First-principles data

We ran TM on HfTi2Al4 (I4/mmm) and found that its density of states within about 0.2 eV of the Fermi level is 0.711 states/eV per atom.

We ran r2SCANh on Al3 N1 P2 (P-4m2, tetragonal) and found that its computed band gap is 1.26 eV.

We ran DFT-r2SCAN on Ba1 C1 F2 Mg1 O3 (P63/m, hexagonal) and found that its volume is 12.5 Å³/atom.

When Ag1 K1 Se4 Ta1 Tl1 (I222, orthorhombic) is calculated with DFT-r2SCAN (remark: without LO-TO splitting), the highest zone-center phonon is 267 cm-1.

When Cr1 Fe1 V4 (P4/mmm, tetragonal) (+1% (001) biaxial strain) is calculated with WC, the density of states within about 0.2 eV of the Fermi level is 0.715 states/eV per atom.

We ran DFT-PBEsol on ordered Hg0.125Zn0.875Te (P3m1, trigonal) and found that its lowest optical phonon at the zone centre (negative if imaginary) is 17.10 cm⁻¹, its mean lattice thermal conductivity at 300 K is 3.208 W/(m K), its lattice thermal conductivity across the c axis at 300 K is 3.880 W/(m K) and its mean lattice thermal conductivity at 300 K with a single isotope of each element is 3.284 W/(m K).

When C1 Ge1 Ta1 Zr1 (P-6m2, hexagonal) is calculated with optB88-vdW, the volume is 15.4 Å³/atom.

When BaSnF6 (Fm-3m) is calculated with PET-MAD-S 1.6 (machine-learned potential), the volume is 24.0 Å³/atom.

We ran DFT-r2SCAN on Hf1 Sn1 Te6 Zr1 (P312, trigonal) and found that its density of states within about 0.2 eV of the Fermi level is 0.480 states/eV per atom.

When ordered Sn0.25Si0.75O2 (P2/m, monoclinic) is calculated with PET-OMAD-S (machine-learned potential), the shear modulus (Hill average) is 164.7 GPa, the Young's modulus (Hill average) is 407.9 GPa, the Poisson's ratio (Hill average) is 0.238, the longitudinal speed of sound in a polycrystal is 9.631 km/s, the transverse speed of sound in a polycrystal is 5.647 km/s and the elastic Debye temperature is 900.6 K.

When Hf2 Pt1 S10 Sn2 (P-3m1, trigonal) is calculated with rev-vdW-DF2, the electron effective mass is 0.52 m_e.

We ran PET-OMAD-S (machine-learned potential) on Al2 B3 P5 (Imm2, orthorhombic) (remark: without LO-TO splitting) and found that its highest zone-center phonon is 724 cm-1.

We ran DFT-HSE06 on Y2HfTi3Ir4 (C222) and found that its computed band gap is 0.00 eV.

When Ag1 In1 Pt2 (P4/mmm, tetragonal) is calculated with DFT (LDA), the lowest optical phonon at the zone centre (negative if imaginary) is 94.40 cm⁻¹.

When ordered MgS0.25Se0.75 (Pm-3m, cubic) (P = 6 GPa) is calculated with DFT-HSE06, the computed smallest direct gap is 2.950 eV.

When Ba2ZrFeO6 (Fm-3m) is calculated with DFT-r2SCAN, the volume is 13.4 Å³/atom.

We ran DFT-HSE06 on ZrIn2 (Fddd) and found that its volume is 23.0 Å³/atom.

When In1 Mg2 Ru1 (P63/mmc, hexagonal) is calculated with HSE12s, the density of states within about 0.2 eV of the Fermi level is 0.471 states/eV per atom.

When 4H-ZnS is calculated with DFT-r2SCAN, the volume is 19.6 Å³/atom. Experiment gives ZnS (P63mc) a volume of 19.81 Å³/atom (4-layer polytype, diffraction).

We ran rVV10 on Br1 S2 Sb2 Sc1 Se2 (C2/m, monoclinic) (remark: without LO-TO splitting) and found that its highest zone-center phonon is 275 cm-1.

We ran HSEsol on Au2 La1 Sn2 (I4/mmm, tetragonal) and found that its density of states within about 0.2 eV of the Fermi level is 0.222 states/eV per atom.

We ran r2SCAN+rVV10 on MnZnSn2O6 (R3) and found that its volume is 11.6 Å³/atom.

We ran DFT-HSE06 on Hf3NbCN3 (P3m1) (remark: doubtful: it includes the strain energy of another functional's geometry) and found that its formation energy is -1.38 eV/atom.

We ran N12 on Al2 Si1 Sn1 Sr1 (P3m1, trigonal) and found that its volume is 23.9 Å³/atom.

We ran PET-MAD-S 1.6 (machine-learned potential) on ordered Sc0.25In0.5Al0.25N (Cmmm, orthorhombic) (uniaxial [001] strain of -2%) and found that its volume is 11.1 Å³/atom.

When Cu1 Hf1 Pd1 Pt1 (I-4m2, tetragonal) is calculated with DFT-PBEsol (remark: without LO-TO splitting), the highest zone-center phonon is 188 cm-1.

When Ba1 Hf1 N2 (I-42d, tetragonal) is calculated with DFT-PBEsol, the hole mass (harmonic mean over directions) is 0.797 m_e, the shear modulus (Hill average) is 30.56 GPa, the Young's modulus (Hill average) is 82.26 GPa, the elastic constant C11 is 185.0 GPa and the elastic constant C12 is 67.60 GPa.

When Ta1 V1 W2 (Imm2, orthorhombic) (at the lattice parameters of TaNbW2) is calculated with DFT-HSE06, the density of states within about 0.2 eV of the Fermi level is 0.731 states/eV per atom and the mean Fermi velocity is 4.934 10⁵ m/s.

When Ni1 P4 Ru4 Zn3 (P-43m, cubic) is calculated with DFT-r2SCAN (remark: without LO-TO splitting), the highest zone-center phonon is 393 cm-1.

When Bi2 La2 Ni1 Pt1 (P-4m2, tetragonal) is calculated with DFT-r2SCAN, the density is 9.897 g/cm³, the mean distance to the nearest neighbour is 2.939 Å, the mean distance from Ni to its 8 nearest neighbours is 2.933 Å and the mean distance from Pt to its 8 nearest neighbours is 2.983 Å.

We ran rVV10 on InGaTe3 (Cmc21) and found that its lowest optical phonon at the zone centre (negative if imaginary) is 21.92 cm⁻¹.

We ran DFT-HSE06 on N1 Ni1 Si1 Sr1 (P4/nmm, tetragonal) (at the lattice parameters of SrNiGeN) (remark: doubtful) and found that its density of states within about 0.2 eV of the Fermi level is 0.155 states/eV per atom.